First-principles data

AuAlCl₄ (C2/m) | B3LYP | calculated smallest direct gap 3.351 eV
indium mononitride (InN) | HSE06 | calculated smallest direct gap 0.734 eV [measured: band gap 0.7 eV (wurtzite, 298 K, approximate)]
CaCH2O3Cl (C2/m) | HSE06@PBE | calculated smallest direct gap 5.258 eV
cubic perovskite calcium hafnium oxide, at 8 GPa | HSE06@PBE | calculated smallest direct gap 5.916 eV
carbon (C) (R3̄) | RPBE | calculated smallest direct gap 4.622 eV [measured: C (diamond): smallest direct gap 7.3 eV (E0' transition)]
In₂AlAsSb₂ (Imm2), -3% biaxial strain in the (001) plane | LDA (remark: doubtful: the gap is so narrow that the bands may be crossed or inverted) | calculated smallest direct gap 0.046 eV
4H-carborundum, at 2 GPa | PBEsol | calculated smallest direct gap 3.251 eV [measured: SiC (3C, F-43m) at ambient pressure: smallest direct gap 6.0 eV (298 K)]
HT-clinoenstatite magnesium metasilicate | r²SCAN | calculated smallest direct gap 5.645 eV [measured: MgSiO3 (enstatite, Pbca): band gap 8.8 eV (300 K, normal-incidence specular reflectance)]
Pb₆SSe₂Te₃ (C2) | HSE06@PBE | calculated smallest direct gap 0.907 eV
hafnium trisulphide (HfS₃) (P2₁/m), +4.5% biaxial strain in the (001) plane | PBE0 | calculated smallest direct gap 2.964 eV [measured: HfS3 (monoclinic ZrSe3-type, P21/m): smallest direct gap 2.3 eV (nanostructure, UV-vis-NIR absorption)]
perovskite potassium zinc trifluoride (Pm3̄m), +1% uniaxial strain along [001] | rSCAN | calculated smallest direct gap 6.470 eV
ordered In₀.₇₅Ga₀.₂₅P (P4̄3m), -2% uniaxial strain along [111] | PBE0@PBE | calculated smallest direct gap 2.254 eV [measured: In0.75Ga0.25P (P63mc): band gap 1.6 eV (nanostructure, 10 K, photoluminescence assigned to band-to-band emission)]
GeBi₂Sb₂Se₇ (P3m1), +1.5% shear strain between [1-100] and [0001] | PBE0@PBE (remark: doubtful: the step to a band edge, which was taken from another method's bands, may not hold here) | calculated smallest direct gap 0.738 eV
In2GaAl2P5 (Cm), -3% biaxial strain in the (001) plane | AM05 | calculated smallest direct gap 1.698 eV
ScInGa2O6 (R3), at 6 GPa | mBJ | calculated smallest direct gap 5.228 eV
CaSrHfSnO₆ (Pmmm) | r2SCAN+rVV10 | calculated smallest direct gap 4.513 eV
Al3P2As (C222), +0.8% biaxial strain in the (001) plane | HSE06@PBE | calculated smallest direct gap 2.104 eV
BaBrI (F-43m), at 4 GPa | PBEsol | calculated smallest direct gap 3.853 eV [measured: BaBrI (Pnma) at ambient pressure: optical gap 5.3 eV (78 K)]
ordered Ga₀.₂Al₀.₈As (Cm), -2% uniaxial strain along [001] | PBE0@PBE | calculated smallest direct gap 2.965 eV
NaLaZr2O6 (Pmma), +3.6% biaxial strain in the (010) plane | HSE06@PBE | calculated smallest direct gap 5.419 eV
Y2Sc4GaN7 (R3m) | LAK | calculated smallest direct gap 1.548 eV
ordered Sn₀.₅Ge₀.₂₅Si₀.₂₅O₂ (P2/m), +4.5% biaxial strain in the (001) plane | GW (G0W0@PBEsol) | calculated smallest direct gap 2.476 eV
NaP2BiSe6 (P21), +0.5% biaxial strain in the (001) plane | HSE06@PBE | calculated smallest direct gap 2.601 eV
alpha-SnSe (Pnma), +1.2% shear strain between [001] and [100] | GW (G0W0@PBE) | calculated smallest direct gap 1.137 eV [measured: unstrained SnSe (Pnma): smallest direct gap 1.3 eV (bulk)]
Pb₂ZrSnO₆ (P4/mmm), at 8 GPa | r²SCAN | calculated smallest direct gap 2.985 eV
titanium(IV) oxide (TiO₂) (C2/c) | PBEsol | calculated smallest direct gap 3.592 eV [measured: TiO2 (anatase, I41/amd): smallest direct gap 3.5 eV]
ordered Si₀.₅Ge₀.₅ (R3m) | SCAN | calculated smallest direct gap 0.653 eV
orthorhombic dicalcium silicide | HSE06@PBE | calculated smallest direct gap 0.676 eV [measured: band gap 0.9 eV (298 K)]
In₂AlAs₃ (I4̄m2), -2.4% biaxial strain in the (110) plane | r²SCAN | calculated smallest direct gap 0.834 eV
silicon(IV) oxide (SiO₂) (I4₁/amd), -2.4% uniaxial strain along [100], other dimensions held | HSE06@PBE | calculated smallest direct gap 8.913 eV [measured: unstrained SiO2 (P42/mnm): optical gap 8.75 eV (single crystal, 290 K, optical absorption threshold)]
CdBeSeTe (P3m1) | HSE06+D3(BJ) | calculated smallest direct gap 1.226 eV
Ga₃SeS₂ (C2/m), +1.6% biaxial strain in the (010) plane, other dimensions held | r2SCAN+rVV10 | calculated smallest direct gap 1.579 eV